formula; space group; case; functional; remark; result; experiment
pyrite-type CoPS; -; -; optPBE-vdW; -; average volume per atom 13.6 A^3/atom; -
Pd3ScMg2; P4/mmm, #123; +1.5% uniaxial deformation along [110]; HSE06; without LO-TO splitting; highest optical phonon frequency at Γ 312 cm⁻¹; -
BiSeO; I4/mmm; +1% uniaxial strain along [001]; r2SCAN; -; "strain-induced change in total energy 0.584 meV per atom; tension-positive uniaxial stress 1.027 GPa"; -
Ir2Si; P-62m, #189; -; r2SCAN; -; minimum optical phonon frequency ω_min at the Γ point (imaginary modes negative) -66.54 cm⁻¹; -
Ti2FeIr2CuGa2; P-4m2; -; HISS; -; N(E) within ~0.2 eV of EF 0.271 states/eV per atom; -
Heusler AlNi2Mn; -; -; LDA; -; minimum optical phonon frequency ω_min at the Γ point (imaginary modes negative) 170.9 cm⁻¹; -
SnCuPdAg; I-4m2, #119; -; vdW-DF2; -; formation enthalpy -0.02 eV/atom; -
Zn2Cd2Se3Te; C2, #5; -; HSE06; -; computed band gap 1.71 eV; -
Mg2Li2SbP; P4mm, #99; -; PBEsol+D3; -; formation enthalpy -0.57 eV/atom; -
ordered Ta0.25Nb0.75; P2/m, #10; cell parameters taken from TaMo3; r2SCAN; doubtful; mean carrier speed at the Fermi energy 4.750 10⁵ m/s; -
H2HgF4; C2/m, #12; -; optB88-vdW; without LO-TO splitting; highest optical phonon frequency at Γ 2012 cm⁻¹; -
CdTe; Pnma, #62; -; PBEsol; -; average volume per atom 32.4 A^3/atom; CdTe (F-43m): volume 34.01 Å³/atom (diffraction)
Ag3SeO4F; P-43m, #215; -; PBEsol; -; formation enthalpy -0.51 eV/atom; -
ZnNiBaF6; P312, #149; -; PBEsol+SOC; -; net spin moment 0.22 μ_B/atom; -
ZnHg2Mg2Te5; R3m, #160; -; r2SCAN; -; direction-averaged hole mass mh (harmonic mean) 0.176 m0; -
HfCs2F6; P-3m1, #164; -; r2SCAN; -; "minimum optical phonon frequency ω_min at the Γ point (imaginary modes negative) 56.48 cm⁻¹; direction-averaged optical dielectric constant 2.234; n∞ (orientational average) 1.494; double refraction (ne − no) -0.024"; -
In7NP6; R3m; -; r2SCAN; -; average volume per atom 24.2 A^3/atom; -
InBa5; P4/mmm, #123; -; HSE12; -; "second-order elastic constant C33 14.65 GPa; second-order elastic constant C44 8.35 GPa; Poisson's ratio (Hill) 0.210; longitudinal acoustic velocity (polycrystalline average) 2.330 km s⁻¹; S-wave velocity of the polycrystalline material 1.411 km s⁻¹; Debye temperature from elastic constants 119.4 K"; -
Bi2LaO4I; P4/mmm, #123; -; r2SCANh; -; average volume per atom 19.5 A^3/atom; volume 19.32 Å³/atom (diffraction)
Pb2Mn; I4/mcm, #140; sheared by +1.5% between the [110] and [001] axes; PBEsol; -; net spin moment 0.00 μ_B/atom; -
AgNi3N; Pm-3m, #221; ε_biax = -3% in the (001) plane; PET-OMat-S (machine-learned potential); -; average volume per atom 10.8 A^3/atom; -
Hg2Cd3S4Te; Imm2, #44; ε_biax = -3% in the (100) plane; r2SCAN; -; "strain-induced change in total energy 11.97 meV per atom; average in-plane stress (tensile positive) -2.299 GPa"; -
Zn2AuErY2; P-3m1, #164; -; HSE06; -; computed band gap 0.00 eV; -
SnSi7; P-4m2; -1% biaxial strain in the (001) plane; rVV10; -; "strain-induced change in total energy 2.118 meV per atom; average in-plane stress (tensile positive) -1.489 GPa"; -
BaSrCu; I4mm; -; HSE06; -; "second-order elastic constant C13 6.59 GPa; second-order elastic constant C33 31.71 GPa; second-order elastic constant C44 7.91 GPa; Poisson's ratio (Hill) 0.255; longitudinal acoustic velocity (polycrystalline average) 2.620 km s⁻¹; S-wave velocity of the polycrystalline material 1.503 km s⁻¹"; -
RhHf; P2_1/m, #11; -; PBEsol; -; "cell length a 3.119 Å; unit-cell parameter b 4.434 Å; unit-cell parameter c 5.166 Å; volumetric mass density 13.57 g/cm^3; average nearest-neighbour interatomic distance 2.651 Å; mean nearest-neighbour (NN) distance of hafnium for a coordination number of 12 2.987 Å"; -
InPt3; P6_3/mmc, #194; -; WC; doubtful: it includes the strain energy of another functional's geometry; ΔE relative to Pm-3m 48.92 meV per atom; -
FeAuNi; I4mm; -; HSE06; without LO-TO splitting; highest optical phonon frequency at Γ 234 cm⁻¹; -
ordered Ga0.5Al0.5N; I-42d, #122; -; r2SCAN; -; "minimum optical phonon frequency ω_min at the Γ point (imaginary modes negative) 218.0 cm⁻¹; κl,avg (300 K) 97.12 W/(m K); lattice thermal conductivity perpendicular to the c axis at room temperature 95.26 W/(m K); κL,c(300 K) 100.8 W/(m K); average κL at room temperature (isotopically pure) 102.3 W/(m K)"; -
Ti3GaN2; P63/mmc; -; r2SCAN+D3(BJ); -; formation enthalpy -1.59 eV/atom; -
VNbSi; P4/nmm, #129; -; MACE-MPA-0 (machine-learned potential); -; "G_VRH 68.93 GPa; VRH Young's modulus 178.8 GPa; second-order elastic constant C11 191.9 GPa; second-order elastic constant C12 165.5 GPa; second-order elastic constant C13 77.07 GPa; second-order elastic constant C33 302.1 GPa"; -
ZrY2P3; I4/mmm, #139; -; HSE06; -; minimum optical phonon frequency ω_min at the Γ point (imaginary modes negative) 106.5 cm⁻¹; -